With HSE06@PBE, we obtain for a two-dimensional structure of cadmium dichloride (parallel bilayer, Cl-on-Cl stacking) an ionization potential of 8.91 eV.

Calculations on tetragonal ordered In0.5Ga0.5Sb [P-4m2, #115] ((2,2) superlattice) with PBE yield a mean atomic volume of 33.2 Å³/atom.

Calculations on a two-dimensional structure of HfSTe with PBE+D3(BJ) yield an a-axis length of 3.673 Å, a mean nearest-neighbour distance of 2.668 Å and a vertical distance between the top and bottom atoms of 3.405 Å.

Calculations on HfTiC2 [P-6m2] with SCAN (remark: doubtful: it includes the strain energy of another functional's geometry) yield a ΔE_f of -0.86 eV/atom.

Calculations on a two-dimensional structure of tungsten(IV) selenide (bilayer, 180° twist, Se above a hollow site) with rev-vdW-DF2 (remark: doubtful) yield an interlayer binding energy E_b of the two sheets of 0.319 J/m².

Calculations on monoclinic ordered Hf1.5Zr0.5SiN [Pm, #6] with PBEsol yield a theoretical E_g of 0.00 eV.

With r²SCAN, we obtain for tetragonal ordered Ti3Al0.5In0.5C [P4/mmm, #123] ((1,1) superlattice) a theoretical E_g of 0.00 eV.

Calculations on cubic molybdic anhydride with revPBE (remark: doubtful) yield a mean density of states in a window of roughly ±0.4 eV centred on E_F of 0.226 states/eV per atom.

Calculations on a two-dimensional structure of gallium monoselenide (bilayer, 180° twist, Se above a hollow site) with PBE+D3(BJ) yield an ionization potential of 5.42 eV.

Calculations on cubic barium metatitanate [Pm-3m, #221] with GW (G0W0@PBE) yield a theoretical E_g of 3.06 eV. In the lab, BaTiO3 (Pm-3m) shows a band gap of 3.41 eV (thermal gap from high-temperature equilibrium conductivity (above 600 C), conductivity minimum vs PO2).

Calculations on a two-dimensional structure of platinum(IV) selenide (parallel bilayer, Se-on-Se stacking) with PW91 yield an ionization potential of 5.35 eV.

With r²SCAN, we obtain for orthorhombic TiTaSi4 (titanium tantalum silicide) [F222, #22] a theoretical E_g of 0.00 eV.

Calculations on tetragonal ordered Ba0.5Sr0.5WO3 [P4/mmm, #123] with PET-OMat-S (machine-learned potential) yield a C44 of 49.09 GPa and a largest normal-mode wavenumber at the simulation cell's Brillouin-zone center of 583.1 1/cm.

Calculations on trigonal BAlSb2 [P3m1, #156] with PET-OMat-S (machine-learned potential) yield a mean atomic volume of 24.1 Å³/atom.

Calculations on hexagonal CsSnP (cesium tin phosphide) [P63mc, #186] with LDA (remark: doubtful: it includes the strain energy of another functional's geometry) yield a ΔE_f of -0.37 eV/atom.

Calculations on a two-dimensional structure of anhydrous magnesium chloride (parallel bilayer, Cl-on-Cl stacking) with r2SCAN+D4 yield an electron affinity χ of 1.82 eV.

Calculations on a two-dimensional structure of ordered In0.5Ga0.5Te with PBE+D3(BJ) (remark: doubtful) yield an ionization potential of 5.26 eV.

With optB88-vdW, we obtain for a two-dimensional structure of gallium monosulfide (bilayer, 180° twist, S above a hollow site) an ionization potential of 5.93 eV.

Calculations on a two-dimensional structure of molybdenum(IV) telluride (bilayer, 0° twist, Te at the hollow site) with rev-vdW-DF2 (remark: doubtful) yield an ionization potential of 5.02 eV.

Calculations on CdMgZn2Se4 [P3m1] with PET-OMat-S+D3(BJ) (machine-learned potential) yield a mean atomic volume of 24.9 Å³/atom.

With LDA, we obtain for Fe2CoNiB4 [Pm] (1 + 1 superlattice) a theoretical E_g of 0.00 eV.

With LDA (VWN), we obtain for orthorhombic intermetallic FeCoPdNi [Pmmm, #47] a total magnetic moment per atom of 1.37 Bohr magnetons per atom. In experiments on Fe0.25Co0.25Ni0.25Pd0.25 (alloy, Fm-3m), the saturation moment per atom is 1.478 μB (magnetization isotherm at 50 K).

Calculations on rhombohedral CuTaO3 (copper tantalum oxide) [R-3c, #167] with r²SCAN yield an electron band mass of 0.60 mₑ.

Calculations on a two-dimensional structure of stannic sulfide with LDA yield a ΔE_f of -0.49 eV/atom.